Simulation summary

We ran DFT-PBEsol on Ru3OsAl4 (Im-3m, no. 229) and found that its density of states within about 0.4 eV of the Fermi energy is 0.727 states/eV per atom, its Voigt–Reuss–Hill shear modulus is 118.5 GPa, its isotropic Young's modulus in the Voigt–Reuss–Hill (VRH) scheme is 303.2 GPa, its highest zone-center phonon frequency of the computed cell is 369.3 cm^-1, its mixing enthalpy with respect to Pm-3m OsAl and Pm-3m RuAl is 1.950 meV/atom and its ν (Hill average) is 0.279.
When ZrTiC2 (P4/mmm) is calculated with SCAN, the density of states within about 0.4 eV of the Fermi energy is 0.146 states/eV per atom.
When TaNb2B6 (R-3m, no. 166) is calculated with DFT-PBE (remark: doubtful), the density of states within about 0.4 eV of the Fermi energy is 0.329 states/eV per atom.
We ran PBE+SOC on TaTiAl2 (P4/mmm) (1 + 1 superlattice) and found that its density of states within about 0.4 eV of the Fermi energy is 0.679 states/eV per atom.
When NiOs3Al4 (Im-3m, no. 229) is calculated with rSCAN, the density of states within about 0.4 eV of the Fermi energy is 0.592 states/eV per atom and the mixing enthalpy with respect to Pm-3m OsAl and Pm-3m NiAl is -15.61 meV/atom.
When body-centered cubic molybdenum is calculated with DFT (LDA), the density of states within about 0.4 eV of the Fermi energy is 0.643 states/eV per atom.
When TiNbC2 (P4/mmm, no. 123) is calculated with DFT-PBEsol, the density of states within about 0.4 eV of the Fermi energy is 0.315 states/eV per atom, the Voigt–Reuss–Hill shear modulus is 210.6 GPa, the isotropic Young's modulus in the Voigt–Reuss–Hill (VRH) scheme is 510.5 GPa, the highest zone-center phonon frequency of the computed cell is 617.4 cm^-1, the mixing enthalpy with respect to Fm-3m TiC and Fm-3m NbC is -31.71 meV/atom and the ν (Hill average) is 0.212.
When LiZn3 (P63/mmc) is calculated with revTPSS (remark: doubtful), the density of states within about 0.4 eV of the Fermi energy is 0.237 states/eV per atom.
When In3Sn (I4/mmm) is calculated with DFT-r2SCAN (remark: doubtful: the k-mesh, or the interpolation on it, may be too coarse), the density of states within about 0.4 eV of the Fermi energy is 0.438 states/eV per atom.
When rock-salt ZrN (Fm-3m) is calculated with DFT-PBEsol, the density of states within about 0.4 eV of the Fermi energy is 0.323 states/eV per atom, the Voigt–Reuss–Hill shear modulus is 162.5 GPa, the isotropic Young's modulus in the Voigt–Reuss–Hill (VRH) scheme is 406.1 GPa, the elastic tensor component C11 is 600.1 GPa, the elastic tensor component C12 is 105.4 GPa and the elastic tensor component C44 is 121.9 GPa. Experimentally, ZrN (Fm-3m) has a shear modulus of 159 GPa (NaCl type), a Young's modulus of 510 GPa (fcc), a C11 of 471 GPa (rock salt), a C12 of 88 GPa (295 K, neutron scattering) and a C44 of 138 GPa (295 K, neutron scattering).
We ran rSCAN on rock-salt HfN (Fm-3m) and found that its density of states within about 0.4 eV of the Fermi energy is 0.285 states/eV per atom.
When CaCd2 (P6/mmm) is calculated with DFT-PBEsol, the density of states within about 0.4 eV of the Fermi energy is 0.563 states/eV per atom.